Calculated properties

r²SCAN+rVV10 gives Cu₂Sb₂Sr (P4̄m2) a density of states N(E) averaged over approximately EF ± 0.2 eV of 0.366 states/eV per atom.
PW91 gives CrN₂Ta (P3̄m1) (in the TaMoN₂ lattice) a density of states N(E) averaged over approximately EF ± 0.2 eV of 0.619 states/eV per atom, a mean Fermi speed of 2.642 10⁵ m/s, a spin polarisation near the Fermi level of 22.17 % and a maximum local spin moment of 1.525 μB.
GGA-PBE predicts that a sheet of TaSe2 has a density of states N(E) averaged over approximately EF ± 0.2 eV of 0.810 states/eV per atom and an average in-plane Young's modulus of the sheet of 87.25 N/m.
GGA-PBEsol predicts that CsCl-type LiAu (Pm-3m) has a density of states N(E) averaged over approximately EF ± 0.2 eV of 0.245 states/eV per atom and a mean Fermi speed of 11.10 10⁵ m/s.
r²SCAN predicts that CoAl (cobalt aluminide) (Pm3̄m) (in the RhAl lattice) has a density of states N(E) averaged over approximately EF ± 0.2 eV of 0.568 states/eV per atom, a mean Fermi speed of 4.133 10⁵ m/s and a maximum local spin moment of 0.483 μB.
PBE+D3(BJ) predicts that TaWSe2Te2 (P-6m2) has a density of states N(E) averaged over approximately EF ± 0.2 eV of 0.832 states/eV per atom.
WC predicts that Co3Ni4Cu (P2/m) has a density of states N(E) averaged over approximately EF ± 0.2 eV of 1.272 states/eV per atom, a spin polarisation near the Fermi level of -73.02 % and a maximum local spin moment of 1.725 μB.
SCAN gives TaTiCN (R3m) a density of states N(E) averaged over approximately EF ± 0.2 eV of 0.315 states/eV per atom and a mean Fermi speed of 7.042 10⁵ m/s.
GGA-PBEsol gives MoO₆V₃ (R3) (+2.4% biaxial strain parallel to (0001), zero out-of-plane strain) (remark: doubtful) a density of states N(E) averaged over approximately EF ± 0.2 eV of 0.415 states/eV per atom, a spin polarisation near the Fermi level of 52.15 %, a maximum local spin moment of 1.275 μB, a strain energy Es of 15.53 meV atom⁻¹ and an average in-plane stress (σxx + σyy)/2 (tensile > 0) of 10.45 GPa.
GGA-PBEsol gives VNi5Co4 (P4/mmm) a density of states N(E) averaged over approximately EF ± 0.2 eV of 1.390 states/eV per atom, a spin polarisation near the Fermi level of -69.97 % and a maximum local spin moment of 1.736 μB.
GGA-PBE gives CrCuTe₂ (P4/mmm) (remark: doubtful) a density of states N(E) averaged over approximately EF ± 0.2 eV of 0.522 states/eV per atom and a mean Fermi speed of 6.406 10⁵ m/s.
GGA-PBE gives AgAu3Cu2Sn2 (Pm) (+1.5% biaxial strain in the (001) plane) a density of states N(E) averaged over approximately EF ± 0.2 eV of 0.318 states/eV per atom, a strain energy Es of 2.174 meV atom⁻¹ and an average in-plane stress (σxx + σyy)/2 (tensile > 0) of 1.240 GPa.
GGA-PBE predicts that ε-FeSi-type nickel monosilicide (uniaxial strain ε = -1.5% along [110]) has a density of states N(E) averaged over approximately EF ± 0.2 eV of 0.342 states/eV per atom, a strain energy Es of 1.392 meV atom⁻¹ and an axial stress under uniaxial loading (tensile positive) of -2.484 GPa.
WC gives YS (yttrium monosulfide) (Fm3̄m) (in the LaS lattice) a density of states N(E) averaged over approximately EF ± 0.2 eV of 0.569 states/eV per atom and a mean Fermi speed of 7.211 10⁵ m/s.
LDA gives BiGeSbTe₄ (R3m) ((0001) biaxial strain, ε = +1%) (remark: doubtful) a density of states N(E) averaged over approximately EF ± 0.2 eV of 0.215 states/eV per atom.
r²SCAN gives an isolated sheet of TiSe₂ (titanium diselenide) (in the TaSe₂ lattice) a density of states N(E) averaged over approximately EF ± 0.2 eV of 0.210 states/eV per atom.
GGA-PBE gives Li₅Sb (R32) ((0001) biaxial strain, ε = +1.6%) a density of states N(E) averaged over approximately EF ± 0.2 eV of 0.408 states/eV per atom, a strain energy Es of 1.522 meV atom⁻¹ and an average in-plane stress (σxx + σyy)/2 (tensile > 0) of 0.848 GPa.
vdW-DF2 predicts that an isolated sheet of Se₄SnTi (remark: doubtful) has a density of states N(E) averaged over approximately EF ± 0.2 eV of 0.221 states/eV per atom.
r²SCAN gives C₄NbTa₂Ti (Cmmm) ((001) biaxial strain, ε = -1.6%) a density of states N(E) averaged over approximately EF ± 0.2 eV of 0.306 states/eV per atom.
GGA-PBE gives Mn₃Si (trimanganese silicide) (Pm3̄m) a density of states N(E) averaged over approximately EF ± 0.2 eV of 1.045 states/eV per atom, a mean Fermi speed of 1.862 10⁵ m/s, a spin polarisation near the Fermi level of 62.84 % and a maximum local spin moment of 1.643 μB. Experiment gives Mn3Si (Fm-3m) an ordered moment of 1.72 μB (single crystal, for Mn, single-crystal neutron diffraction).
GGA-PBEsol predicts that an isolated sheet of GaSbTe₃ has a density of states N(E) averaged over approximately EF ± 0.2 eV of 0.351 states/eV per atom.
LDA (VWN) gives ordered PtGe₀.₅Si₀.₅ (P4/mmm) (under 8 GPa pressure) a density of states N(E) averaged over approximately EF ± 0.2 eV of 0.482 states/eV per atom and a mean Fermi speed of 6.617 10⁵ m/s.
GGA-PBEsol gives PdPtNi2O4 (C2/m) (+2.4% biaxial strain in the (100) plane) a density of states N(E) averaged over approximately EF ± 0.2 eV of 0.686 states/eV per atom.
revTPSS predicts that CoFe₃Te₄ (P4̄m2) ((001) biaxial strain, ε = -3%) has a density of states N(E) averaged over approximately EF ± 0.2 eV of 0.777 states/eV per atom, a spin polarisation near the Fermi level of -1.70 % and a maximum local spin moment of 2.096 μB.
GGA-PBE gives BiCu₃Mn₃Sb₂ (P3m1) a density of states N(E) averaged over approximately EF ± 0.2 eV of 0.504 states/eV per atom, a spin polarisation near the Fermi level of -28.49 % and a maximum local spin moment of 3.872 μB.
r²SCAN predicts that C₂N₂Ti₃V (R3̄m) has a density of states N(E) averaged over approximately EF ± 0.2 eV of 0.402 states/eV per atom.
r²SCAN predicts that Hf₂N₄TiV (P4mm) (-3.6% strain along the [100] axis, no transverse cell relaxation) has a density of states N(E) averaged over approximately EF ± 0.2 eV of 0.465 states/eV per atom, a strain energy Es of 25.12 meV atom⁻¹ and an axial stress under uniaxial loading (tensile positive) of -21.39 GPa.
GGA-PBEsol predicts that CNTi₂ (R3̄m) has a density of states N(E) averaged over approximately EF ± 0.2 eV of 0.323 states/eV per atom and a mean Fermi speed of 6.140 10⁵ m/s.
GGA-PBE predicts that Co3Al (P-3m1) (remark: not the ground state; doubtful) has a density of states N(E) averaged over approximately EF ± 0.2 eV of 1.093 states/eV per atom.
GGA-PBEsol gives NiAg2Al3 (P4/mmm) (-1.5% biaxial strain in the (001) plane) a density of states N(E) averaged over approximately EF ± 0.2 eV of 0.267 states/eV per atom, a strain energy Es of 1.669 meV atom⁻¹ and an average in-plane stress (σxx + σyy)/2 (tensile > 0) of -0.937 GPa.
r²SCAN+rVV10 predicts that Ga₄Pd₄SrZr (P4mm) has a density of states N(E) averaged over approximately EF ± 0.2 eV of 0.510 states/eV per atom.
TPSS predicts that CdCo₃O₄ (Pm3̄m) (remark: not the ground state) has a density of states N(E) averaged over approximately EF ± 0.2 eV of 1.304 states/eV per atom, a spin polarisation near the Fermi level of -82.22 % and a maximum local spin moment of 2.600 μB.